First-principles data

r²SCAN+D4 predicts that GeSe (space group Cmcm, orthorhombic) has a bulk modulus of 26 GPa. Experiment gives GeSe (Pnma) a bulk modulus of 37.9 GPa.

r²SCAN predicts that Ag3O12Ta4 (space group Im-3, cubic) has a bulk modulus of 202 GPa.

GGA-PBEsol gives Hf2Si2Ta (space group P4/mbm, tetragonal) a bulk modulus of 176 GPa.

r²SCAN+rVV10 gives B-Nb2O5 (space group C2/c, monoclinic) a bulk modulus of 125 GPa.

r²SCAN gives Ge6Pt11 (space group Amm2, orthorhombic) a bulk modulus of 182 GPa.

r²SCAN+U+rVV10 predicts that CuCrO4 (space group P-1) has a bulk modulus of 81 GPa.

r²SCAN+U gives La2O6W (space group P-62c, hexagonal) a bulk modulus of 131 GPa.

r²SCAN predicts that D03 Ta3W (space group Fm-3m, cubic) has a bulk modulus of 229 GPa.

r²SCAN+rVV10 predicts that CsTa4Te6 (space group P-1, triclinic) has a bulk modulus of 29 GPa.

r²SCAN predicts that Ge2LaNi9 (space group I4_1/amd, tetragonal) has a bulk modulus of 170 GPa.

r²SCAN+U predicts that Ni15O32Si8V (space group Cm, monoclinic) has a bulk modulus of 161 GPa.

r²SCAN gives GeMn5 (space group Cmmm, orthorhombic) a bulk modulus of 72 GPa.

r²SCAN gives Hf4Ta2Mo4Pb3 (space group P4/mmm) a bulk modulus of 104 GPa.

r²SCAN gives Pt15Sn2Ta2Tm (space group I4/mmm, tetragonal) a bulk modulus of 232 GPa.

r²SCAN gives O17Si9 (space group P3_1, trigonal) a bulk modulus of 49 GPa.

r²SCAN+rVV10 gives K3Cu(CN)4 (space group R3c) a bulk modulus of 22 GPa.

r²SCAN gives N6Nb5 (space group C2/m, monoclinic) a bulk modulus of 287 GPa.

r²SCAN+rVV10 predicts that Al23S22Te14V (space group P1, triclinic) has a bulk modulus of 31 GPa.

r²SCAN+rVV10 gives AlMoO6Ta (space group P2_1/c, monoclinic) a bulk modulus of 231 GPa.

r²SCAN gives AuCsSn15Te15 (space group P1, triclinic) a bulk modulus of 21 GPa.

r²SCAN gives Al2O7Si2 (space group P-1, triclinic) a bulk modulus of 154 GPa.

r²SCAN+rVV10 predicts that CaY2AlO5Cl (space group P4/nmm) has a bulk modulus of 89 GPa.

r²SCAN gives Hf12K6N17 (space group P2/m, monoclinic) a bulk modulus of 136 GPa.

r²SCAN+rVV10 gives Ge8Se24Si3Zr (space group P1, triclinic) a bulk modulus of 23 GPa.